Calculated properties

Formula; Space group; System; Functional; Remark; Result; measured
monoclinic Na₂AuCoO₄; Pm; -2% (100) biaxial strain; r²SCAN; -; largest spin moment on one atom 1.672 μB; -
tetragonal ordered Hg₀.₅Zn₀.₅Se; P4̄m2; Pm ordering, 67% unlike pairs; HSE; -; volume 26.2 Å³/atom; -
Zr2FeCo; P4/mmm; -; MACE-MPA-0 (machine-learned potential); -; formation energy -0.24 eV/atom; -
triclinic C₂₂H₁₈O₂; P1̄; pressure: 3 GPa; rVV10; -; volume 7.9 Å³/atom; C22H18O2 (P-1) at ambient pressure: volume = 9.35 Å³/atom (100 K, diffraction)
rhombohedral ordered Zr₀.₅Ti₀.₅PdSi; R3m; -; DFT-LDA; -; calculated band gap 0.84 eV; -
Ag7Ge; Fm-3m; -; GFN1-xTB (tight binding); -; "longitudinal speed of sound in a polycrystal 3.787 km/s; transverse speed of sound in a polycrystal 1.407 km/s; elastic Debye temperature 179.3 K"; -
PbSi8C; R3m; -; rVV10; doubtful: it includes the strain energy of another functional's geometry; formation energy 0.38 eV/atom; -
M-type gadolinium tantalate; C2/c; -; SevenNet-0 (machine-learned potential); -; formation energy -3.27 eV/atom; -
Sc8Cd3Ag; C2/m; +2.25% shear strain between [010] and [100]; r²SCAN; -; "density of states within about 0.4 eV of the Fermi level 1.294 states/eV per atom; energy relative to the unstrained cell 1.322 meV/atom; shear stress 0.835 GPa"; -
orthorhombic ordered HgSe₀.₆Te₀.₄; Imm2; -; SevenNet-l3i5 (machine-learned potential); without LO-TO splitting; highest zone-center phonon frequency 155 cm-1; -
orthorhombic NiCu₂Al₄; Cmmm; -; HSEsol; -; lowest optical phonon at the zone centre (negative if imaginary) 104.5 cm⁻¹; -
monoclinic FeNO₄; C2; -; HSE; -; largest spin moment on one atom 4.147 μB; -
trigonal ordered LiTaSe₀.₅S₁.₅; P3m1; -; MACE-MPA-0 (machine-learned potential); -; lowest optical phonon at the zone centre (negative if imaginary) 36.32 cm⁻¹; -
monoclinic Cu₂ZnSiSSe₃; Cm; -; PBEsol+U; -; volume 19.8 Å³/atom; -
orthorhombic ordered Hf₂.₅Zr₀.₅ZnO; Amm2; pressure: 8 GPa; r²SCAN; -; "lattice constant a 8.631 Å; lattice constant b 3.319 Å; lattice constant c 10.87 Å; density 12.23 g/cm³; mean distance to the nearest neighbour 2.327 Å; shortest distance from Zr to its first shell of neighbours 2.253 Å"; -
triclinic FeGe₂F₆; P1̄; -2% (001) biaxial strain; HSE; -; largest spin moment on one atom 3.739 μB; -
rhombohedral CaSbS₃; R3̄; -; r2SCAN+D3(BJ); -; hole mass (harmonic mean over directions) 1.849 m_e; -
ullmannite-type IrBiSe; -; -; MS1; -; mean electron effective mass 0.30 m_e; -
cubic CsNaMnH₆; F4̄3m; -; MACE-MPA-0 (machine-learned potential); without LO-TO splitting; highest zone-center phonon frequency 1654 cm-1; -
orthorhombic Mg₂AgBr₅; Cmcm; -; HSE; -; formation energy -1.31 eV/atom; -
tetragonal V₅CoPb₂; P4̄m2; -; r²SCAN; -; volume 15.2 Å³/atom; -
monoclinic C₆H₆N₂O₅; P2₁/c; pressure: 2 GPa; HSE06+D3; -; calculated band gap 4.20 eV; -
tetragonal Fe₄CoAl₅; P4/mmm; -; WC; doubtful; calculated band gap 0.00 eV; -
monoclinic Cd₂Sn₂SiO₈; C2/m; -; MACE-MPA-0 (machine-learned potential); -; lowest optical phonon at the zone centre (negative if imaginary) -257.2 cm⁻¹; -